First-principles data

optB86b-vdW predicts that Cu2 Sc3 Si4 (space group C2/m, no. 12) has a near-Fermi-level density of states (DOS, window half-width ≈ 0.2 eV) of 0.314 states/eV per atom.
PET-MAD-S 1.6 (machine-learned potential) gives Fr2 Li1 Na1 Se2 (space group P4̄m2, no. 115) (uniaxially strained by -1.5% along [100]) a cell volume per atom of 32.7 Å³ per atom.
Experiment gives unstrained AgGaS2 (I-42d) a volume of 21.15 Å³/atom (diffraction). PBEsol predicts that chalcopyrite AgGaS2 (space group I-42d) (-1.6% biaxial strain in the (110) plane) has a cell volume per atom of 20.6 Å³ per atom.
LDA predicts that Co3PtAl4 (space group Pmmm) (remark: doubtful: it includes the strain energy of another functional's geometry) has a heat of formation of -0.72 eV per atom.
PBEsol gives Fe3Sn2 (space group R-3m) (+1% uniaxial strain along [0001]) an average lateral strain of -0.167 %.
Experiment gives unstrained VPt (P4/mmm) a volume of 14.08 Å³/atom (diffraction). LDA predicts that B19 VPt (space group Pmma) (+3.6% uniaxial strain along [100]) has a cell volume per atom of 13.8 Å³ per atom.
rVV10 predicts that Ge1 Sb1 (space group R3m, no. 160) (lattice fixed to that of SiSb) has a near-Fermi-level density of states (DOS, window half-width ≈ 0.2 eV) of 0.115 states/eV per atom, a VRH shear modulus G of 19.40 GPa, a modulus of elasticity (Hill average) of 49.89 GPa, a stiffness matrix element C11 of 96.24 GPa, a stiffness matrix element C12 of 33.97 GPa and a stiffness matrix element C13 of 20.10 GPa.
HSE06 gives Hf1 O6 Sc1 Ta1 (space group P3̄1c, no. 163) an electron effective mass of 1.12 mₑ.
MACE-MPA-0 (machine-learned potential) predicts that Fe1 Ga2 Ti6 (space group P6̄2m, no. 189) (remark: without LO-TO splitting) has a maximum zone-center phonon frequency (no LO-TO splitting) of 195 cm⁻¹.
PBEsol+DMFT predicts that VNi2Se6 (space group C2/m) (on the lattice of VNi2Te6) has a maximum PM-phase persistent d-shell moment of 1.787 Bohr magnetons, a largest equal-time local magnetic moment of any d shell of 2.299 Bohr magnetons and a quasiparticle mass enhancement factor m*/mb of 2.687.
r2SCAN+SOC predicts that Al3 La2 Zn5 (space group P4̄m2, no. 115) (under 1.5 GPa) has a calculated band gap of 0.00 eV.
r2SCAN gives O1 S2 Sc6 Se6 (space group Imm2, no. 44) (remark: doubtful) an electron effective mass of 1.52 mₑ.
LDA gives Mo1 S8 Sn2 W1 (space group P3m1, no. 156) a reflectivity at 589 nm of 41.18 %, an index of refraction at 589 nm of 4.209, a k (589 nm) of 1.220, an index of refraction at 193 nm of 2.040 and a k (193 nm) of 2.686.
PET-OMat-S (machine-learned potential) gives CrNi6Sn (space group P4/mmm) a heat of formation of -0.08 eV per atom.
PET-OMat-S (machine-learned potential) predicts that Mo₃AlC₂ MAX phase (lattice fixed to that of Mo₃GaC₂) has a bulk modulus B0 of 206 GPa.
SCAN predicts that CsPbBr3 (space group P4/mbm) (-1.2% biaxial strain in the (001) plane) has a calculated lowest direct band-gap energy E_dir of 2.052 eV.
HISS gives Sb1 Sc4 Te4 (space group C2/m, no. 12) (uniaxially strained by +2% along [001]) a near-Fermi-level density of states (DOS, window half-width ≈ 0.2 eV) of 0.251 states/eV per atom, an E_strained − E_unstrained of 2.189 meV per atom and a uniaxial stress (+ tensile, − compressive) of 1.244 GPa.
MS2 predicts that Br2 F1 H1 Sr2 (space group P4̄m2, no. 115) (remark: doubtful) has a directional harmonic mean hole mass ⟨1/mh*⟩⁻¹ of 1.490 mₑ.
PBEsol gives Co4 Fe1 Ni1 Pt6 (space group Pmm2, no. 25) a cell volume per atom of 13.0 Å³ per atom.
PET-OMAD-S (machine-learned potential) gives As3 Bi4 In7 (space group R3m, no. 160) a VRH shear modulus G of 15.83 GPa, a modulus of elasticity (Hill average) of 42.05 GPa, a stiffness matrix element C11 of 62.91 GPa, a stiffness matrix element C12 of 29.93 GPa, a stiffness matrix element C13 of 27.24 GPa and a stiffness matrix element C33 of 73.32 GPa.
OFR2 predicts that Al3 As2 In1 N2 (space group Cm, no. 8) (under 3 GPa) has a cell volume per atom of 16.5 Å³ per atom.
r2SCAN+D3(BJ) predicts that alpha-nitrogen (N) (under 2 GPa) (remark: doubtful: the pseudopotential, basis or grid may have caused an error) has a cell volume per atom of 15.9 Å³ per atom.
SevenNet-0+D3(BJ) (machine-learned potential) gives Pb2AlTaO6 (space group Fm-3m) a bulk modulus B0 of 186 GPa.
GW (G0W0 from HSE06) gives NaLiWO4 (space group I-4) (on the lattice of NaLiCrO4) a calculated band gap of 8.06 eV.
r2SCAN predicts that Ni1 Pt1 W2 (space group Pmm2, no. 25) (under 2 GPa) has a cell volume per atom of 14.2 Å³ per atom.
PBEsol gives Ge1 O6 Si2 (space group C2, no. 5) an ε(0) of 5.2.
HSE06 predicts that NbMoCu3Al3 (space group Pmm2) (+2.4% uniaxial strain along [001], other dimensions held) has a calculated band gap of 0.00 eV.
rigid-ion Morse (force field) predicts that Ca3Sc2O6 (space group I4/mmm) has a cell volume per atom of 14.1 Å³ per atom.
r2SCAN gives Ru5Ni2Si2Ge2 (space group P3m1) a calculated density of 9.223 g/cc, a mean nearest-neighbour (NN) spacing of 2.455 angstrom, a length of lattice vector a of 4.084 angstrom, a unit-cell parameter c of 10.27 angstrom and a mean distance between the Ru site and its first-shell neighbors of 2.636 angstrom.
PBEsol gives K2SnAs2 (space group Ibam) (remark: doubtful) an ε(0) of 14.7.
vdW-DF predicts that C6 Ge3 Si1 (space group R3m, no. 160) (remark: doubtful: it includes the strain energy of another functional's geometry) has a heat of formation of 0.86 eV per atom.
N12 gives Ni6CuAu (space group P2/m) a cell volume per atom of 11.5 Å³ per atom.